{"formula": "Rb2 S3 Th1", "sg": "C2/m, No. 12", "xc": "r2SCAN+rVV10", "volume per atom [Å³ per atom]": 30.9}
{"formula": "Ag2 Ba1 Ge1 S2 Se2", "sg": "C2, No. 5", "xc": "r2SCAN+rVV10", "volume per atom [Å³ per atom]": 24.7}
{"formula": "Rh4 Sn6 Y1", "sg": "I-42m, No. 121", "xc": "DFT-r2SCAN", "volume per atom [Å³ per atom]": 21.1}
{"formula": "Mg1 N2 Pa2 Sb2", "sg": "C2/m, No. 12", "xc": "DFT-r2SCAN", "volume per atom [Å³ per atom]": 20.3}
{"formula": "Ag1 La1 Mo2 O8", "sg": "P-3m1, No. 164", "xc": "DFT-r2SCAN", "volume per atom [Å³ per atom]": 17.9}
{"formula": "Bi1 Cu1 O2", "sg": "R-3m, No. 166", "xc": "DFT-r2SCAN", "volume per atom [Å³ per atom]": 17.2}
{"formula": "Ir2 Te2 Y7", "sg": "Imm2, No. 44", "xc": "DFT-r2SCAN", "volume per atom [Å³ per atom]": 27.0}
{"formula": "Mn1 P2 Sc6", "sg": "P-62m, No. 189", "xc": "DFT-r2SCAN", "volume per atom [Å³ per atom]": 19.6}
{"formula": "SrAu10Sn", "sg": "Pmmm", "xc": "DFT-r2SCAN", "volume per atom [Å³ per atom]": 21.0}
{"formula": "ordered Cs0.6Na0.4Br", "sg": "Immm, No. 71", "xc": "r2SCAN+rVV10", "volume per atom [Å³ per atom]": 35.4}
{"formula": "F1 Se1 Tm1", "sg": "Pnma, No. 62", "xc": "DFT-r2SCAN", "volume per atom [Å³ per atom]": 20.4}
{"formula": "In3 La1 Ni1", "sg": "I4mm, No. 107", "xc": "DFT-r2SCAN", "volume per atom [Å³ per atom]": 23.6}
{"formula": "Ca2Ir5InSi2", "sg": "P4/mbm", "xc": "DFT-r2SCAN", "volume per atom [Å³ per atom]": 16.6}
{"formula": "Ba4 Ga1 Pt3", "sg": "Pmm2, No. 25", "xc": "DFT-r2SCAN", "volume per atom [Å³ per atom]": 31.3}
{"formula": "Pt2 Sc5 Te2", "sg": "Cmce, No. 64", "xc": "DFT-r2SCAN", "volume per atom [Å³ per atom]": 22.5}
{"formula": "Bi1 F1 Rb4", "sg": "Cmcm, No. 63", "xc": "r2SCAN+rVV10", "volume per atom [Å³ per atom]": 38.0}
{"formula": "Sr3Ca3Zn4", "sg": "Amm2", "xc": "DFT-r2SCAN", "volume per atom [Å³ per atom]": 32.1}
{"formula": "NbMnNi2", "sg": "P4/mmm", "xc": "DFT-r2SCAN", "volume per atom [Å³ per atom]": 12.6}
{"formula": "Fe1 La1 Si1", "sg": "P4/nmm, No. 129", "xc": "DFT-r2SCAN", "volume per atom [Å³ per atom]": 20.7}
{"formula": "Al1 Ca2 Pd4 Sn3", "sg": "P-4m2, No. 115", "xc": "DFT-r2SCAN", "volume per atom [Å³ per atom]": 21.4}
{"formula": "B2 Be1 Cr2", "sg": "P4/mbm, No. 127", "xc": "DFT-r2SCAN", "volume per atom [Å³ per atom]": 8.2}
{"formula": "Bi1 Se4 Tl3", "sg": "R-3m, No. 166", "xc": "r2SCAN+rVV10", "volume per atom [Å³ per atom]": 28.4}
{"formula": "Fe5 Si3", "sg": "I4/mcm, No. 140", "xc": "DFT-r2SCAN", "volume per atom [Å³ per atom]": 11.3, "expt.": "Fe5 Si3 (P63/mcm): volume 11.58 Å³/atom (diffraction)"}
{"formula": "Al1 Au1 Te2", "sg": "Cc, No. 9", "xc": "r2SCAN+rVV10", "volume per atom [Å³ per atom]": 29.9}